DFT-HSE06 predicts that W2Mo2Se3Te5 (space group Cm) (at 4 GPa) has a calculated direct band gap of 1.353 eV.

DD-RSH-CAM gives triclinic C16H16N2Te4 (space group P-1, triclinic) a calculated direct band gap of 1.855 eV.

N12-SX gives HfPt2S2Se4 (space group P-3m1) a calculated direct band gap of 1.316 eV.

HSE06+D3 gives C5H12O4 (space group I-4) (at 4 GPa) a calculated direct band gap of 7.133 eV and a directionally averaged hole effective mass (harmonic mean) of 2.072 mₑ.

When Sr2SnO4 (Cmce) is measured, the optical gap is 4.6 eV (roughly, at an unstated temperature, by optical absorption). DD-r2SCANH predicts that orthorhombic strontium orthostannate (space group Fddd, orthorhombic) has a calculated direct band gap of 5.392 eV and a median photon energy of the optical transitions of 11.92 eV.

DFT-PBEsol predicts that Na2MgIBr3 (space group Immm) (at 1.5 GPa) has a calculated direct band gap of 3.512 eV.

RS-DDH gives tetragonal TcRb3O4 (space group I-42m, tetragonal) (+2% uniaxial strain along [100]) a calculated direct band gap of 3.740 eV.

DD-PBE0 gives trigonal ScSiTe3 (space group P-31m, trigonal) a calculated direct band gap of 1.478 eV.

HSE06+D3 predicts that triclinic C6H4S4 (space group P-1, triclinic) has a calculated direct band gap of 2.782 eV.

rVV10 gives triclinic C23H11F5O2S2 (space group P-1, triclinic) a calculated direct band gap of 1.575 eV.

DFT-HSE06 predicts that hexagonal SrBa2I6 (space group P-62m, hexagonal) (+0.8% uniaxial strain along [11-20]) has a calculated direct band gap of 3.791 eV, a strain-induced change in total energy of 0.194 meV per atom and a uniaxial stress σ (positive in tension) of 0.176 GPa.

HSE06+D3(BJ) predicts that tetragonal yttrium oxyiodide (space group P4/nmm, tetragonal) (on the lattice of PuOI) has a calculated direct band gap of 4.581 eV.